Crystal; Symmetry; System; Functional; Remark; Result; experimental value
YTl; No. 63; spin-unpolarized; DFT-r2SCAN; -; volume per atom 28.4 A^3/atom; YTl (Pm-3m): volume = 26.39 Å³/atom (diffraction)
RaSn; No. 63; -; DFT-r2SCAN; -; magnetic moment per atom 0.00 Bohr magnetons per atom; -
tin(II) telluride; No. 62; -; AFQMC on cohesion (with the RPA's size correction); -; "E_coh (AFQMC) 3.181 eV/atom; correlation share of E_coh 62 %"; SnTe (Fm-3m): cohesive energy = 568 kJ/mol (heats of formation)
TmNiSn; Pnma; (100) surface, no spin; DFT-r2SCAN; -; work function φ 2.76 eV; -
Cd3Te2S; No. 156; -; r2SCAN+rVV10; -; "mass density 5.53 g cm⁻³; energy above the convex hull of competing phases 45 meV atom⁻¹; crystal binding energy relative to isolated atoms 2.56 eV/atom"; -
Co5B16; Pmma; -; DFT-r2SCAN; -; magnetic moment per atom 0.00 Bohr magnetons per atom; -
Fe15Pd; No. 221; -; DFT-r2SCAN; -; bulk elastic modulus 181 GPa; -
Ra3Si4P6; No. 11; -; DD-r2SCANH with spin-orbit coupling; -; energy by which the lowest direct gap exceeds the band gap with the DD-r2SCANH functional 0.00 eV; -
PbBi6Te10(0001); No. 166; -; r2SCAN+rVV10; -; valence band maximum below the vacuum level 5.26 eV; -
Ba2Sc2O5; No. 55; -; r2SCAN+rVV10; -; volume per atom 15.5 A^3/atom; -
TiNiGa; No. 189; -; DFT-r2SCAN; the magnetic order is undecided; "maximum local moment m_max 0.09 μ_B; net magnetization 0.04 T; magnitude of the spin polarisation P at the Fermi energy 32 %; E(lowest non-FM order) − E(FM) 0.0 meV per magnetic atom"; -
Ta5Mo6Fe; Immm; -; DFT-r2SCAN; -; heat of formation -0.08 eV/atom; -
Fe7SnN2; No. 123; -; DFT-r2SCAN; -; magnetic moment per atom 1.79 Bohr magnetons per atom; -
potassium stannate; No. 62; -; DFT-r2SCAN; -; volume per atom 17.4 A^3/atom; volume = 17.66 Å³/atom (diffraction)
ZnGaAsS; R3m; (01-18) surface; r2SCAN+rVV10; -; E_surf 0.75 J/m^2; -
Y3PbC(110); No. 221; -; DFT-r2SCAN; -; work function φ 2.69 eV; -
FeAl12; No. 204; -; DFT-r2SCAN; -; "maximum local moment m_max 1.53 μ_B; net magnetization 0.00 T; magnitude of the spin polarisation P at the Fermi energy 0.00 %; E(lowest non-FM order) − E(FM) -46 meV per magnetic atom"; -
Rh8Pd(211); No. 139; -; DFT-r2SCAN; -; work function φ 4.72 eV; -
LuNiC2; No. 38; -; DFT-r2SCAN; -; magnetic moment per atom 0.00 Bohr magnetons per atom; -
Ba2CdTe3; No. 62; -; DFT-HSE06; -; computed smallest direct gap 2.20 eV; -
Rb3MnO3; No. 14; -; r2SCAN+U; -; bulk elastic modulus 38 GPa; -
AcOF; F-43m; -; r2SCAN+rVV10; -; "largest e33 over all crystal orientations 0.81 C/m2; maximum longitudinal piezoelectric coefficient d33 8.4 pC/N; piezoelectric voltage coefficient g33 along the direction of its maximum 68.6 mV m/N; max. piezoelectric shear coefficient d_shear 14.6 pC/N; piezoelectric d coefficient for hydrostatic loading 0.0 pC/N; maximum electromechanical coupling coefficient k_t² 3.1 %"; -
chalcopyrite magnesium germanium phosphide; -; -; DFT-r2SCAN; -; computed band gap Eg 1.74 eV; MgGeP2 (sphalerite, F-43m): band gap = 2.0 eV
SrGe3; No. 139; -; DFT-r2SCAN; -; heat of formation -0.29 eV/atom; -
Sr2Ti6O13; No. 12; -; DFT-r2SCAN; -; volume per atom 12.2 A^3/atom; volume = 12.38 Å³/atom (diffraction)
Fe14CoSi; Cmmm; -; r2SCAN+DMFT at 600 K with a fixed double counting; -; "share of the density of states projected onto magnetic ions at the poorer gap edge in dynamical mean-field theory (0 if there is no gap or a wide band sets it) 0.00 %; average long-lived magnetic moment of the Fe atoms from DMFT 1.65 μ_B"; -
2H-BaCoO3; P63/mmc; -; DFT-r2SCAN; the magnetic order is undecided; magnetic moment per atom 0.20 Bohr magnetons per atom; -
GdMnO3; Pnma; -; r2SCAN+U; -; magnetic moment per atom 0.60 Bohr magnetons per atom; -
InAlTe3; Cm; -; r2SCAN+rVV10; -; volume per atom 33.9 A^3/atom; -
La2Ni4Zn5; Fmmm; -; DFT-r2SCAN; -; "shear modulus 36 GPa; tensile modulus 97 GPa"; -
Ti3NiO(130); No. 63; spin-unpolarized; DFT-r2SCAN; -; work function φ 3.83 eV; -
V2Cr2C3; No. 63; -; DFT-r2SCAN; -; "mass density 6.12 g cm⁻³; energy above the convex hull of competing phases 81 meV atom⁻¹; crystal binding energy relative to isolated atoms 5.86 eV/atom; electronic DOS g(EF) 0.53 per eV per atom"; -